Calculated properties

cubic CdTe; r2SCAN+D4; cell volume per atom 35 Å3/atom; vs measured: volume = 34.01 Å³/atom (diffraction)
BaCuTeF (space group P4/nmm); r2SCAN+rVV10; cell volume per atom 23 Å3/atom
FeB-type NiY (space group Pnma); revTPSS; cell volume per atom 20 Å3/atom; vs measured: volume = 20.34 Å³/atom (diffraction)
Be3Mn4Si3O12S (space group P-43n); HSE06; cell volume per atom 12 Å3/atom; vs measured: volume = 12.14 Å³/atom (diffraction)
body-centered cubic Mo; r2SCAN+D3; cell volume per atom 15 Å3/atom; vs measured: volume = 15.57 Å³/atom (diffraction)
gurimite (Ba3O8V2); B3LYP; cell volume per atom 17 Å3/atom; vs measured: volume = 15.79 Å³/atom (diffraction)
A15 Nb3Sn (space group Pm-3n); PBE+D3; cell volume per atom 18 Å3/atom; vs measured: volume = 18.42 Å³/atom (diffraction)
K2WO4 (space group C2/m); revPBE+D3; cell volume per atom 19 Å3/atom; vs measured: volume = 18.36 Å³/atom (diffraction)
C15 Fe2Zr (space group Fd-3m); PBE+D3; cell volume per atom 14 Å3/atom; vs measured: volume = 14.83 Å³/atom (diffraction)
almandine garnet Al2Fe3O12Si3; PBE; cell volume per atom 10 Å3/atom; vs measured: volume = 9.54 Å³/atom (100 K, diffraction)
Ca3LiO6Os (space group R-3c); r2SCAN; cell volume per atom 12 Å3/atom; vs measured: volume = 12.17 Å³/atom (290 K, diffraction)
B3 BeTe; r2SCAN+D4; cell volume per atom 22 Å3/atom
HfRh (space group Pm-3m); PBE0; cell volume per atom 17 Å3/atom; vs measured: volume = 16.80 Å³/atom (diffraction)
tetragonal Ge3Ru2; r2SCAN; cell volume per atom 15 Å3/atom; vs measured: volume = 14.76 Å³/atom (diffraction)
PdSc (space group Pm-3m); PET-MAD (a learned potential that was trained on r2SCAN), at its own relaxed structure and not DFT's; cell volume per atom 18 Å3/atom; vs measured: volume = 17.69 Å³/atom (diffraction)
C15 ErPt2; revPBE; cell volume per atom 19 Å3/atom; vs measured: volume = 18.11 Å³/atom (diffraction)